BaIn2O4 (P2_1/c) by revTPSS -> unit-cell parameter a 10.446 Å, lattice parameter b 5.861 Å, c-axis lattice parameter 14.485 Å, crystallographic angle β 109.97 °
A15 Mo3Al (Pm-3n) by revPBE+D3 -> unit-cell parameter a 4.888 Å [experimental value: a = 4.95 Å (A15)]
γ-Ni31Si12 by DFT-PBEsol -> unit-cell parameter a 6.591 Å, c-axis lattice parameter 12.123 Å [experimental value: a = 6.671 Å (trigonal P321, diffraction)]
Zn2Te3O8 (C2/c) by PBE0 -> unit-cell parameter a 12.840 Å, lattice parameter b 5.208 Å, c-axis lattice parameter 11.939 Å, crystallographic angle β 99.90 ° [experimental value: a = 12.681, b = 5.2, c = 11.786 Å (single crystal, single-crystal X-ray diffraction, on the paper's own axes)]
Heusler Pd2TiSn by rVV10 -> unit-cell parameter a 6.511 Å [experimental value: a = 6.335 Å (cubic MnCu2Al-type full Heusler, 300 K, powder XRD)]
chalcopyrite copper aluminium ditelluride by DFT-r2SCAN -> unit-cell parameter a 6.043 Å, c-axis lattice parameter 11.990 Å [experimental value: a = 5.976, c = 11.8 Å (chalcopyrite, 298 K)]
brannerite-type MgV2O6 (C2/m) by DFT-PBE (remark: it relaxed far from the starting structure) -> unit-cell parameter a 10.122 Å, c-axis lattice parameter 7.085 Å, crystallographic angle β 96.49 ° [experimental value: a = 9.279, b = 3.502, c = 6.731 Å (powder, X-ray diffraction, on the paper's own axes)]
RhPb (P6/mmm) by optB86b-vdW -> unit-cell parameter a 5.707 Å, c-axis lattice parameter 4.483 Å [experimental value: a = 5.678, c = 4.428 Å (diffraction)]